Calculated properties

Task: estimate the DFT (PBEsol) result for NaLiS2 (P63/mmc) (-0.8% uniaxial strain along [1-100]).
Answer: average transverse strain 0.238 %

Q: What does DFT (PBEsol) give for GeO2 (germania) (P6_422, No. 181)?
A: The ρ is 3.526 g/cm^3 and the lattice constant a is 5.381 Å.
As measured, GeO2 (phase not stated) has a density of 4.228 g/cm³ (given as specific gravity).

Task: estimate the HSE06@PBE result for InGaN2 (Cm, No. 8) (ε_[010] = -0.5%, uniaxial).
Answer: calculated E_gap 1.34 eV
In experiments on In0.5Ga0.5N (alloy, wurtzite, P63mc), the band gap is 1.75 eV (film, 295 K, optical absorption).

Task: estimate the optB88-vdW result for Mg2HfSnO6 (Fm-3m, No. 225) (at 4.5 GPa).
Answer: average electron effective mass 0.28 m_0

Q: What does DFT-LDA give for Re3Co3Pt2 (P-6m2, No. 187)?
A: The net magnetic moment μ is 0.27 μB per atom.

Task: estimate the DFT-LDA result for MnCo2 (P-3m1, No. 164) (at 7.5 GPa).
Answer: volume per atom 9.5 A^3/atom

Task: estimate the DFT (PBE) result for In4Ga3AlN8 (P-4, No. 81).
Answer: lattice constant a 4.781 Å, c 9.530 Å, ρ 6.154 g/cm^3 and average nearest-neighbor distance 2.013 Å

Task: estimate the PET-MAD-S 1.6 (machine-learned potential) result for L10 PtPd.
Answer: volume per atom 15.1 A^3/atom

Task: estimate the EAM (force field) result for PtNiCu2 (C2/m, No. 12) ((010) biaxial strain, ε = -1.5%).
Answer: volume per atom 11.5 A^3/atom

Q: What does DFT (PBE) give for monoclinic InGaO3 (C2/m, No. 12) (at 10 GPa)?
A: The calculated E_gap is 1.85 eV.
In the lab, InGaO3 (β-Ga2O3 type, C2/m) at ambient pressure shows a band gap of 3.3 eV (approximate).

Task: estimate the HSE06@PBE result for MgZn2O3 (P-3m1, No. 164) ((0001) biaxial strain, ε = +1.5%).
Answer: calculated lowest direct band-gap energy E_dir 3.652 eV
Experimentally, MgZn2O3 (alloy, P63mc) has a band gap of 3.99 eV (film, optical transmission).

Task: estimate the DFT (PBEsol) result for YSc5N6 (P2/m, No. 10).
Answer: lattice constant a 5.559 Å, unit-cell parameter b 3.208 Å, c 7.856 Å, ρ 4.715 g/cm^3, average nearest-neighbor distance 2.237 Å and β (conventional cell) 90.02 degrees

Q: What does DFT (PBE) give for LiCoF4 (P2_1/c, No. 14) (ε_[100] = -1%, uniaxial) (remark: not the ground state)?
A: The highest spin moment of any atom is 3.115 μ_B, the strain-induced change in total energy is 0.272 meV per atom and the σ_uniaxial (tensile > 0) is -0.616 GPa.
Experimentally, LiCoF4 (P21/c) has an ordered moment of 3.62 μB (for Co, at 2 K, by neutron diffraction, on a powder).

Q: What does PET-OMat-S (machine-learned potential) give for Co3Pt2Si10 (I4/mmm, No. 139) ((100) biaxial strain, ε = -0.5%)?
A: The strain-induced change in total energy is 0.576 meV per atom and the average in-plane normal stress (+ tensile, − compressive) is -1.279 GPa.

Q: What does DFT (PBEsol) give for CsNbS3 (Pm-3m)?
A: The density of states within about 0.2 eV of the Fermi energy is 0.397 states/eV per atom.

Q: What does DFT (PBE) give for ScTaFe4 (P63mc)?
A: The enthalpy of formation is -0.23 eV per atom.

Q: What does DFT (PBEsol) give for PtInAl (F-43m, No. 216)?
A: The lattice constant a is 6.157 Å, the ρ is 9.589 g/cm^3, the average nearest-neighbor distance is 2.666 Å, the shortest center-to-vertex distance in the Pt coordination polyhedron is 2.666 Å and the longest Pt–neighbour distance in the first coordination sphere is 2.666 Å.

Task: estimate the DFT (PBE) result for Mn2FeNi9 (P4/mmm, No. 123).
Answer: net magnetic moment μ 1.26 μB per atom

Q: What does DFT (PBE) give for LaZn2SnAs (P4/nmm, No. 129)?
A: The volume per atom is 22.7 A^3/atom.

Task: estimate the MACE-MPA-0 (machine-learned potential) result for FeCo2Ni (C2/m, No. 12).
Answer: enthalpy of formation 0.04 eV per atom

Task: estimate the DFT (PBE) result for Ta2Ni3P4 (Cmce, No. 64).
Answer: net magnetic moment μ 0.00 μB per atom

Task: estimate the GFN1-xTB (tight binding) result for InGa3N4 (P-4m2) (+2.4% biaxial strain in the (001) plane, other dimensions held).
Answer: strain-induced change in total energy 9.868 meV per atom and average in-plane normal stress (+ tensile, − compressive) 4.485 GPa

Q: What does rev-vdW-DF2 give for CoSbO3 (P4mm, No. 99) ((001) biaxial strain, ε = -1.6%)?
A: The lattice constant a is 3.587 Å, the c is 4.790 Å, the ρ is 6.162 g/cm^3, the average nearest-neighbor distance is 1.928 Å, the shortest center-to-vertex distance in the O coordination polyhedron is 1.766 Å and the longest O–neighbour distance in the first coordination sphere is 2.194 Å.

Q: What does MACE-MPA-0 (machine-learned potential) give for Hf2ZrTiO8 (Pmm2, No. 25)?
A: The volume per atom is 11.2 A^3/atom.

Q: What does DFT (PBE) give for W2Mo (P-3m1, No. 164) ((0001) biaxial strain, ε = +1.5%)?
A: The density of states within about 0.2 eV of the Fermi energy is 0.506 states/eV per atom and the mean Fermi velocity ⟨v_F⟩ is 7.597 10⁵ m/s.

Task: estimate the DFT-LDA result for TaNbSeSTe2 (P3m1, No. 156) (at 8 GPa).
Answer: density of states within about 0.4 eV of the Fermi energy 0.789 states/eV per atom

Q: What does DFT (PBEsol) give for GeSiO4 (Cmmm, No. 65) (remark: without LO-TO splitting)?
A: The ω_max(Γ) is 879 cm⁻¹.

Task: estimate the DFT (PBEsol) result for TaNbV2O10 (Pm, No. 6).
Answer: calculated E_gap 1.51 eV

Task: estimate the PBE+D4 result for quartz (silicon dioxide) (P3_221, No. 154) (+1% (0001) biaxial strain, out-of-plane dimension fixed) (remark: doubtful: the differences between the cells may be largely numerical noise or rounding).
Answer: average electron effective mass 0.50 m_0
As measured, SiO2 (amorphous) has an electron mass of 0.5 m_e (film, tunnelling effective mass, thermally grown thin oxide, Fowler-Nordheim tunnelling).

Q: What does GW (G0W0 from PBE) give for GaAl2N3 (P3m1, No. 156) ((10-10) biaxial strain, ε = -0.75%)?
A: The calculated E_gap is 4.21 eV.
When GaAl2N3 (alloy, P63mc) is measured, the band gap is 4.87 eV (film, optical transmittance and reflectance).

Q: What does DFT (PBEsol) give for Cd3SSeTe (Cc, No. 9)?
A: The calculated E_gap is 0.44 eV.

Task: estimate the r2SCAN meta-GGA result for Sn2S3Se (Ima2, No. 46) ((001) biaxial strain, ε = +1%).
Answer: calculated lowest direct band-gap energy E_dir 1.041 eV